DFT results

## Mn3Al10 [P63/mmc, #194]
r2SCAN, from the optical spectrum results
plasma frequency of the Drude term: 2.28 eV

## MgNi2F6 [P-31m]
r2SCAN+U results
E_form: -2.79 eV per atom

## Hg2GeSiAs4 [I-4], wavelength: 633, thickness: 10
GGA-PBEsol results
solar-weighted absorptance of a planar surface: 53 %
visible light transmittance of a film 10 nm thick: 28 %
spectral bandwidth of optical hyperbolicity: 0.00 eV
absolute reflectance anisotropy between polarizations at 633 nm: 8 points
CIELAB a* − b*: 3.1

## ordered ScSe0.75S0.25 [Cmmm, #65]
r²SCAN results
absolute reflectance anisotropy between polarizations at 633 nm: 4 points
avg. imaginary dielectric constant from band-to-band transitions (800–2500 nm): 23.4
volume-normalized absorption cross-section of a small spherical particle in water, averaged over λ = 700–1350 nm: 8.1 μm² per μm³
volume-normalized absorption cross-section of a small spherical particle in water, averaged over λ = 400–700 nm: 35.9 μm² per μm³

## Lu2Pt2O7 [Fd-3m]
r2SCANh results
net spin moment: 0.00 μB/atom

## CuCdAlTe3 [Cm, #8]
DD-RSH-CAM with spin-orbit coupling results
computed DD-RSH-CAM minimum direct gap minus fundamental gap: 0.00 eV

## Ta5As4 [I4/m]
the Boltzmann equation for a metal (on r2SCAN's electron-phonon coupling, with PBEsol's spin-orbit correction) results
electronic mean free path ℓ at T = 300 K from r²SCAN, with any spin–orbit coupling correction included: 5.6 nm
phonon contribution to the electrical resistivity at 300 K: 64.67 micro-ohm cm
300 K resistivity of 8-nm-wide square nanowires from r2SCAN, corrected for spin-orbit interaction where applicable: 55.8 micro-ohm cm
Drude momentum relaxation time of electrons at 300 K in r2SCAN, with any spin-orbit coupling correction included: 14.1 fs
resistivity anisotropy ρ_max/ρ_min (r2SCAN, with any spin-orbit correction): 2.76
minimum over directions of the phonon-limited resistivity ρ at 300 K (r2SCAN, with SOC correction if any): 37.19 micro-ohm cm

## Ir2ZrSi(111) surface [Cmcm, #63]
r²SCAN results
surface energy γ: 2.24 J/m2

## Cu2MgGeSe4 [I-42m]
DD-RSH-CAM with spin-orbit coupling results
computed DD-RSH-CAM minimum direct gap minus fundamental gap: 0.00 eV

## Ba3Al10TiO20 [C2/m, #12]
r2SCAN, quasi-harmonic to first order results
average linear CTE at 300 K (r2SCAN): 5.5 10⁻⁶/K
r²SCAN mean coefficient of linear thermal expansion (CLTE) between 300 and 1000 K: 7.1 10⁻⁶/K
Grüneisen γ (300 K, r²SCAN): 0.94
(∂P/∂T)_V at 300 K (r2SCAN): 2.16 MPa/K

## CdIn2Po4 [I-4, #82]
r2SCAN+rVV10 results
E_form: -0.30 eV per atom

## AgCd2BS4 [Pmn21], (100) surface
r²SCAN results
surface energy γ: 0.32 J/m2

## Na4SnO4 [P-1, #2]
r²SCAN results
atomic volume: 14.8 Å3/atom
experiment: volume 15.05 Å³/atom (293 K, diffraction)

## Ti3WC4 [R-3m]
r²SCAN results
incompressibility: 293 GPa

## ZrSi2-type HfSi2
r²SCAN results
majority-minus-minority spin polarisation of the current: 0.00 %
minimum plasma frequency over all directions: 2.66 eV
largest principal value of the plasma frequency tensor: 4.67 eV
electron mean free path–resistivity product λρ_0: 22.7 10⁻¹⁶ Ω m²
resistivity times electron mean free path along the axis where the product is smallest: 16.6 10⁻¹⁶ Ω m²
ρλ along the worst axis: 40.5 10⁻¹⁶ Ω m²

## BaCa2P2(10-11) surface [P-3m1, #164]
r²SCAN results
surface energy γ: 0.51 J/m2

## Ba2BiNbO6 [R-3, #148]
r2SCANh results
remark: without LO-TO splitting
highest phonon wavenumber at q = 0 (without LO–TO splitting): 769 1/cm

## Bi14MoO24 [P1, #1]
a calculation of effective masses (r2SCAN on HSE06's structure, without spin-orbit coupling) results
vertical energy spacing from the valence band edge to the next band below: 0.10 eV

## Sc3Ni3Al [Cmcm, #63]
r²SCAN results
twice the first moment of the Eliashberg function α²F(ω) in r2SCAN: 129 meV²
ωln: 17.5 meV

## Sc3Zn2Al [Cmmm]
Meep, on r2SCAN+rVV10 results
photomask dense-line image contrast: 91.7 %
reticle-induced offset in best focus between two pitches: 8.7 nm

## Ag5SbS4 [Cc, #9]
HSEsol results
E_form: -0.17 eV per atom

## CuCr2O4 [I41/amd], gap: HSE06, wavelength: 589, thickness: 30
r2SCAN+U with independent particles and HSE06's gap results
spread of the absorption onset energy E_onset between polarisations: 0.04 eV
optical absorption coefficient α at 589 nm: 0.00 per μm
maximum theoretical power conversion efficiency (PCE) of a solar absorber layer 30 nm thick: 10.7 %
ion-clamped dielectric constant within the independent-particle approximation (IPA): 5.62

## BaLaBi [I4/mmm]
Meep, on r2SCAN results
polarization extinction ratio (PER) of the wire grid at 193 nm: 10.6 dB
wire-grid transmittance T at λ = 193 nm: 25 %

## Zr2InN MAX phase
r²SCAN results
ρ: 7.39 g/cm³
E_compound − E_competing phases: -18 meV per atom
cohesive energy (E_coh): 5.86 eV per atom
DOS at EF: 0.40 per eV per atom
experiment: density 7.53 g/cm³ (hexagonal, X-ray density)

## Sc2Ti2O7 [Fd-3m, #227]
HSE06 results
computed Eg^dir: 4.08 eV
ρ: 4.23 g/cm³
E_compound − E_competing phases: 102 meV per atom

## Fe2Co5 [C2/m]
GGA-PBEsol results
mean spin polarization of the phonon-limited electrical conductivity: 96 %
highest spin polarisation of the phonon-limited conductivity along any direction: 98 %
magnitude of the mean phonon-limited current spin polarization: 96 %
minimum eigenvalue of the electron-phonon resistivity tensor ρe-ph at 300 K: 2.80 micro-ohm cm

## CaMg2N2 [P-3m1, #164]
r²SCAN results
E_form: -0.99 eV per atom

## MgHgSeS [P3m1]
r²SCAN results
net spin moment: 0.00 μB/atom

## Ca3Ga2Si2 [Immm, #71]
r²SCAN results
E_form: -0.61 eV per atom

## SrV2(PO4)2F2 [P1]
r2SCAN+U results
phonon mean free path at 50% cumulative lattice thermal conductivity at 300 K (BTE, r2SCAN+U): 21.9 nm
Γ_4ph/Γ_total of heat-carrying phonons at 300 K (r2SCAN+U, BTE): 7.4 %

## LuYO2(O2) [Cm, #8], (010) face
r2SCAN+rVV10 results
surface energy γ: 1.73 J/m2

## Sm3Ir3Zn [Cmcm, #63]
r²SCAN results
atomic volume: 21.3 Å3/atom